Computed values

Q: What does r²SCAN give for cubic Laves phase LuCo₂ [Fd3̄m]?
A: The volumetric mass density is 11.09 g/cm³, the energy relative to the most stable decomposition products is -22 meV per atom, the energy of cohesion is 4.79 eV atom⁻¹ and the density of states at the Fermi level is 1.10 per eV per atom.

Task: estimate the HSE06+D3 result for cadmium hydroxyfluoride [Pnma].
Answer: net magnetic moment μ 0.00 μB per atom

Task: estimate the learned potential, on a structure that it relaxed and DFT didn't result for the (110) surface of RuIr2Al2Si [P4mm].
Answer: E_ads of CO (MLIP energy and geometry, no DFT relaxation) -1.96 eV

Q: What does a hybrid's calculation of manganese's light (HSE06 ΔSCF on r2SCAN+U's structure, scaled to measurement) give for MgAu₂HfO₄ [C2/c]?
A: The emission energy E_em of Mn²⁺ is 1.63 eV.

Task: estimate the r²SCAN result for the (201) surface of In4Se5S [C2/m].
Answer: E_surf 0.15 J/m^2

Task: estimate the r2SCAN, with faces that a learned potential relaxed and DFT didn't result for Ni₂FeTl [P4/nmm].
Answer: energy of formation of a 5 nm nanocrystal based on surface slabs optimised with an ML potential instead of DFT 0.303 eV atom⁻¹

Task: estimate the r²SCAN result for Sc3FeC4 [Immm].
Answer: ΔH_f -0.50 eV atom⁻¹

Task: estimate the GGA-PBEsol result for Pd2Al5 [I4/mmm].
Answer: B_0 113 GPa

Q: What does r²SCAN give for a (1̄12)-oriented CeHf₃O₈ surface [P1̄]?
A: The E_surf is 1.19 J/m^2.

Q: What does r²SCAN give for Ba₂HfZrN₄ [Pmma]?
A: The volume per atom is 18.1 Å³/atom.

Task: estimate the r²SCAN result for MnP-type iron monophosphide.
Answer: shear modulus 146 GPa and Young's modulus E 340 GPa

Task: estimate the r²SCAN result for a (201̄)-oriented Zr₈O₂N₃ surface [C2/m].
Answer: E_surf 1.92 J/m^2

Q: What does r2SCAN+rVV10 give for a (010)-oriented InGaAs₂ surface [Pna2₁]?
A: The E_surf is 0.68 J/m^2.

Q: What does r2SCAN+rVV10 give for MgPdTe [F-43m]?
A: The B_0 is 87 GPa.

Task: estimate the r²SCAN result for Ca₂Pd₂Ge₃ [Cmcm].
Answer: ΔH_f -0.73 eV atom⁻¹

Task: estimate the r²SCAN result for a (111)-oriented ScWC₂ surface [Pnma].
Answer: E_surf 2.27 J/m^2